Simulation summary

| crystal | space group | case | functional | atomic volume [Å3/atom] | lab value |
|---|---|---|---|---|---|
| MgTlBi | F-43m, #216 | - | r²SCAN+D3(BJ) | 29 | - |
| HfZr2Se3Te3 | Cm, #8 | - | rVV10 | 29 | - |
| Al2InGaPSb3 | Amm2 | - | HSE06 | 28 | - |
| Ir4PdAuZn6 | I4/mmm, #139 | under uniaxial strain of +1% in the [001] direction | PET-MAD-S 1.6 (machine-learned potential) | 14 | - |
| AlN | Fm-3m, #225 | at 5 GPa | PBEsol | 8 | AlN (P63mc) at ambient pressure: volume = 10.43 Å³/atom (diffraction) |
| BaRuFeS6 | P-6m2, #187 | - | HSE06 | 22 | - |
| HfS2 | R-3m, #166 | at 1 GPa | PET-OMat-S+D3(BJ) (machine-learned potential) | 21 | - |
| Ga8P7As | F-43m, #216 | - | r2SCAN | 21 | - |
| LuAg2GaS4 | I-4, #82 | - | MACE-MPA-0 (machine-learned potential) | 24 | - |
| NiAl2 | Fm-3m, #225 | - | EAM (force field) | 17 | - |
| Ta2V2CN | P-3m1, #164 | - | HSE06 | 12 | - |
| FeB2 | Pmmn | - | PET-OMat-S (machine-learned potential) | 8 | FeB2 (P6/mmm): volume = 8.12 Å³/atom (diffraction) |